First-principles data

With r²SCAN+D3(BJ), we obtain for rhombohedral C4F6 in R-3m (+1% biaxial strain in the (0001) plane) (remark: without LO-TO splitting) a top zone-centre optical mode of 2387 cm^-1. With PBEsol, we obtain for rock-salt YSe in Fm-3m (at 4.5 GPa) (remark: without LO-TO splitting) a top zone-centre optical mode of 232 cm^-1. Calculations on rhombohedral Ta2MoSi5C8 in R3m with PET-OMAD-S (machine-learned potential) (remark: without LO-TO splitting) yield a top zone-centre optical mode of 834 cm^-1. With GAM, we obtain for thortveitite-type Mn2V2O7 (-2.4% biaxial strain in the (001) plane) (remark: without LO-TO splitting) a top zone-centre optical mode of 837 cm^-1. With PET-OMat-S (machine-learned potential), we obtain for rhombohedral In4Ga3N2As5 in R3m (remark: without LO-TO splitting) a top zone-centre optical mode of 558 cm^-1. Calculations on monoclinic ordered Ti2InSn2.5Ge0.5 in Cm with PET-OMat-S (machine-learned potential) (remark: without LO-TO splitting) yield a top zone-centre optical mode of 215 cm^-1. With MACE-MPA-0 (machine-learned potential), we obtain for orthorhombic V2CuGa in Ama2 (remark: without LO-TO splitting) a top zone-centre optical mode of 272 cm^-1. Calculations on LaAgPb2Al in I-4m2 with PET-OMat-S (machine-learned potential) (remark: without LO-TO splitting) yield a top zone-centre optical mode of 188 cm^-1. With SevenNet-l3i5 (machine-learned potential), we obtain for Hg4ZnSe4Te in Imm2 (remark: without LO-TO splitting) a top zone-centre optical mode of 175 cm^-1. Calculations on HfNiSi3 in P2/m with PBEsol (remark: without LO-TO splitting) yield a top zone-centre optical mode of 526 cm^-1. With HSE06, we obtain for tetragonal HfRuIn5 in P4/mmm (remark: without LO-TO splitting) a top zone-centre optical mode of 218 cm^-1. Calculations on oxammite (C2H10N2O5) (at 8 GPa) with HSE06+D3(BJ) (remark: without LO-TO splitting) yield a top zone-centre optical mode of 3380 cm^-1. With SevenNet-0 (machine-learned potential), we obtain for monoclinic Ba2C2Br in C2/c (remark: doubtful: it relaxed to a cell whose proportions differ from the given one's by over 8%; without LO-TO splitting) a top zone-centre optical mode of 1712 cm^-1. With PET-OMat-S (machine-learned potential), we obtain for cubic HfFe4Pd in F-43m (remark: without LO-TO splitting) a top zone-centre optical mode of 331 cm^-1. With PET-OMAD-S (machine-learned potential), we obtain for monoclinic ordered Mg0.75Hg0.25S0.25Se0.75 in Pm (remark: without LO-TO splitting) a top zone-centre optical mode of 318 cm^-1. Calculations on trigonal In3Ga4BAs8 in P3m1 with PET-OMAD-S (machine-learned potential) (remark: without LO-TO splitting) yield a top zone-centre optical mode of 581 cm^-1. With MACE-MPA-0 (machine-learned potential), we obtain for hexagonal Mo3Co2Cu3 in P-62m (remark: without LO-TO splitting) a top zone-centre optical mode of 208 cm^-1. Calculations on monoclinic Fe5Pt2 in C2/m with EAM (force field) (remark: without LO-TO splitting) yield a top zone-centre optical mode of 324 cm^-1. With PBEsol, we obtain for tetragonal Ta2MnPt9 in P4/mmm (remark: without LO-TO splitting) a top zone-centre optical mode of 203 cm^-1. With r2SCAN, we obtain for hexagonal U2Ni3Al in P6_3/mmc (remark: doubtful; without LO-TO splitting) a top zone-centre optical mode of 362 cm^-1. With rVV10, we obtain for monoclinic C6H8N2O2 in P2_1/c (at 2 GPa) (remark: without LO-TO splitting) a top zone-centre optical mode of 3107 cm^-1. Calculations on rhombohedral Y2ScAlO6 in R-3 (+0.8% uniaxial strain along [0001]) with SevenNet-l3i5 (machine-learned potential) (remark: without LO-TO splitting) yield a top zone-centre optical mode of 683 cm^-1. With Stillinger-Weber (force field), we obtain for tetragonal ordered Cd0.2Hg0.8Te in I-4 (remark: without LO-TO splitting) a top zone-centre optical mode of 186 cm^-1. As measured, Cd0.2Hg0.8Te (alloy, F-43m) has a highest zone-centre phonon of 152 cm⁻¹ (film, 300 K, far-infrared reflectivity). Calculations on tetragonal Mn4Fe3Ni in I4/mmm with PBEsol (remark: without LO-TO splitting) yield a top zone-centre optical mode of 300 cm^-1.